SCAN gives SnSi2O6 [C222] (at 5 GPa) a m<sub>e</sub>* of 0.62 m0.

r2SCAN+SOC gives Au1 In4 La12 Pd1 [P-62m, No. 189] (-0.75% biaxial strain in the (0001) plane) a near-Fermi-level density of states (DOS, window half-width ≈ 0.4 eV) of 1.165 states/eV per atom.

r2SCAN predicts that cubic spinel zinc gallium oxide has a cell volume per atom of 10.4 Å3/atom.

PBEsol predicts that Al2 P6 Sc1 [P6/mmm, No. 191] has a near-Fermi-level density of states (DOS, window half-width ≈ 0.2 eV) of 0.334 states/eV per atom.

r2SCAN0 gives Ca2LaInS4 [P2/m] (+2.4% biaxial strain in the (001) plane, other dimensions held) a computed E<sub>g</sub> of 1.49 eV.

rSCAN gives Sc1 V2 [P6/mmm, No. 191] (+3% biaxial strain in the (0001) plane, other dimensions held) a near-Fermi-level density of states (DOS, window half-width ≈ 0.2 eV) of 0.831 states/eV per atom, an avg. Fermi velocity v<sub>F</sub> of 3.103 10⁵ m/s, a strain energy of 26.98 meV per atom and a ⟨σ<sub>∥</sub>⟩ (tension positive) of 8.297 GPa.

SCAN gives Au3 Hf1 Rh1 Ti1 [P4mm, No. 99] a near-Fermi-level density of states (DOS, window half-width ≈ 0.2 eV) of 0.565 states/eV per atom.

LDA gives ZrNb2WC4 [R3m] a computed E<sub>g</sub> of 0.00 eV.

r2SCAN gives B2 In2 N5 Sc1 [Cm, No. 8] a ⟨d<sub>NN</sub>⟩ (Sc site, 4-fold coordination) of 2.085 Å.

r2SCAN predicts that In4GaP3As2 [Imm2] has a ΔE<sub>f</sub> of -0.38 eV/atom.

PBEsol predicts that Ag1 W1 [Pm-3m, No. 221] (at 12 GPa) has a near-Fermi-level density of states (DOS, window half-width ≈ 0.2 eV) of 1.171 states/eV per atom and an avg. Fermi velocity v<sub>F</sub> of 4.085 10⁵ m/s.

MACE-MPA-0 (machine-learned potential) gives Ag1 Cu1 Ni8 [P4/m, No. 83] a bulk elastic modulus of 174 GPa.

PBEsol gives RuCoNiAl3 [P-3m1] (P-3m1 order with 0% unlike pairs) a near-Fermi-level density of states (DOS, window half-width ≈ 0.4 eV) of 0.457 states/eV per atom and an energy per atom referenced to the P3m1 atomic arrangement of 1.344 meV per atom.

SevenNet-0 (machine-learned potential) gives Ag2 Ga2 Sc1 Sr1 [P-3m1, No. 164] (+0.75% uniaxial strain along [0001]) a cell volume per atom of 23.1 Å3/atom.

rVV10 predicts that C<sub>26</sub>H<sub>12</sub>S<sub>8</sub> [P-1, No. 2] has a cell volume per atom of 12.5 Å3/atom. Experimentally, C26H12S8 (P-1) has a volume of 12.85 Å³/atom (113 K, diffraction).

LDA predicts that As1 Cr1 O1 Si1 [Pmmn, No. 59] (spins parallel) has a cell volume per atom of 15.4 Å3/atom.